Calculations on Hf2ZrTiS8 (Pmm2) (at 4.5 GPa) with HSE03 yield a computed direct gap E_g,dir of 1.174 eV.
Calculations on Ba1 Li1 P1 (#187) with rSCAN yield a computed direct gap E_g,dir of 0.971 eV.
Calculations on ordered Sn0.5Ge0.5Se0.5Te0.5 (#31) (+1.5% [100] uniaxial strain) with HSE06@PBE yield a computed direct gap E_g,dir of 0.846 eV.
Calculations on S1 Zn1 (#186) (initially P63mc, polymorph 1) with rSCAN yield a computed direct gap E_g,dir of 2.707 eV. In the lab, S1 Zn1 (cubic, F-43m) shows a band gap of 3.68 eV (298 K).
Calculations on Mo1 Se1 Te1 (#164) (biaxially strained by -3.6% in the (0001) plane) with HSE06@PBE yield a computed direct gap E_g,dir of 1.539 eV.
With GW (G0W0@PBE), we obtain for ordered SrZr0.5Ti0.5O3 (#225) (lattice fixed to that of Ba2ZrTiO6) a computed direct gap E_g,dir of 3.697 eV.
Calculations on ordered Ge0.375Si0.625 (#35) (under 2 GPa pressure) with PBE yield a computed direct gap E_g,dir of 0.391 eV.
Calculations on Bi1 S2 Tl1 (#166) (biaxially strained by +0.75% in the (0001) plane) with WC (remark: doubtful: the gap is so narrow that the bands may be crossed or inverted) yield a computed direct gap E_g,dir of 0.034 eV. Experimentally, unstrained Bi1 S2 Tl1 (R-3m) has a band gap of 0.4 eV.
Calculations on ordered Ge0.5Sn0.5O2 (#31) with PBEsol+D3(BJ) yield a computed direct gap E_g,dir of 1.098 eV.
Calculations on ordered In0.25Al0.75Sb (#25) (biaxially strained by -0.75% in the (100) plane) with PBE yield a computed direct gap E_g,dir of 0.791 eV.
Calculations on O8 Si3 Ti1 (#12) (+2.25% biaxial strain in (010), no Poisson relaxation) with LDA yield a computed direct gap E_g,dir of 1.633 eV.
Calculations on BeZnS2 (P3m1) (+1.5% biaxial strain in the (0001) plane) with GW (G0W0@PBE) yield a computed direct gap E_g,dir of 4.409 eV.
With HSE06, we obtain for O4 Si1 Ti1 (#3) (+1.5% [001] uniaxial strain) a computed direct gap E_g,dir of 5.771 eV.
Calculations on 10H-SiC (#156) (uniaxially strained by +3.6% along [1-100], zero transverse strain) with HSE06@PBE yield a computed direct gap E_g,dir of 4.038 eV. In experiments on unstrained SiC (3C, F-43m), the smallest direct gap is 6.0 eV (298 K).
Calculations on SiGe7 (Amm2) (+3.6% shear strain between [100] and [010]) with GFN1-xTB (tight binding) (remark: doubtful: the gap is so narrow that the bands may be crossed or inverted) yield a computed direct gap E_g,dir of 0.031 eV.
With GW (G0W0@PBE), we obtain for ordered Sc0.75In0.25N (#65) (+1% [001] uniaxial strain) a computed direct gap E_g,dir of 1.682 eV.
Calculations on Al1 O6 Sr2 Ta1 (#123) (uniaxially strained by +1% along [100], zero transverse strain) with HSE06@PBE yield a computed direct gap E_g,dir of 3.565 eV.
With PBE, we obtain for Al1 Sb1 (biaxially strained by +2% in the (111) plane) a computed direct gap E_g,dir of 0.897 eV. Experimentally, Al1 Sb1 (F-43m) has a smallest direct gap of 2.22 eV (single crystal, 300 K, p-type, electroreflectance).
Calculations on tetragonal LaOF with PBEsol yield a computed direct gap E_g,dir of 4.745 eV.
With PBE, we obtain for cubic Pb2ScNbO6 (#225) a computed direct gap E_g,dir of 2.631 eV. Experiment gives Pb2ScNbO6 (alloy, Pm-3m) a band gap of 3.2 eV (optical absorption edge).
Calculations on HfNiSi (F-43m) (at 8 GPa) with GW (G0W0@PBE) yield a computed direct gap E_g,dir of 1.838 eV.
With GW (G0W0@PBE), we obtain for monoclinic NaOH a computed direct gap E_g,dir of 5.867 eV.
With rSCAN, we obtain for cubic ScPb2TaO6 (Fm-3m) a computed direct gap E_g,dir of 3.059 eV.
With LDA, we obtain for Ba2 O6 Sn1 Ti1 (#25) a computed direct gap E_g,dir of 2.041 eV.
Calculations on O10 Sb1 Ta3 (#6) (+0.8% [100] uniaxial strain) with HSE06@PBE yield a computed direct gap E_g,dir of 3.914 eV.
Calculations on Ca1 F4 Mg1 (#123) (biaxially strained by -2% in the (100) plane) with PBE0@PBE yield a computed direct gap E_g,dir of 9.213 eV.
Calculations on Ge1 O2 (#141) with PBEsol yield a computed direct gap E_g,dir of 2.905 eV. As measured, Ge1 O2 (rutile, P42/mnm) has a band gap of 4.6 eV (single crystal, spectroscopic ellipsometry).
Calculations on ordered W0.5Mo0.5Se2 (#164) (uniaxially strained by -1.5% along [11-20], zero transverse strain) with PBE+D3(BJ) yield a computed direct gap E_g,dir of 1.392 eV. Experimentally, unstrained W0.5Mo0.5Se2 (alloy, P63/mmc) has a smallest direct gap of 1.56 eV (optical absorption at room temperature).
With B3LYP, we obtain for NaCl-type AgCl (+2.4% biaxial strain in (111), no Poisson relaxation) a computed direct gap E_g,dir of 4.699 eV. As measured, unstrained AgCl (Fm-3m) has a smallest direct gap of 5.15 eV.
Calculations on cubic TiO2 (#225) with revPBE yield a computed direct gap E_g,dir of 1.938 eV. In the lab, TiO2 (anatase, I41/amd) shows a smallest direct gap of 3.98 eV (experiment quoted from earlier work).
Calculations on Mo1 S1 Te1 (#160) (+1% [1-100] uniaxial strain) with r²SCAN yield a computed direct gap E_g,dir of 1.467 eV.
Calculations on Bi1 Sb5 Te9 (#8) with r2SCAN+rVV10 (remark: doubtful: the gap is so narrow that the bands may be crossed or inverted) yield a computed direct gap E_g,dir of 0.101 eV.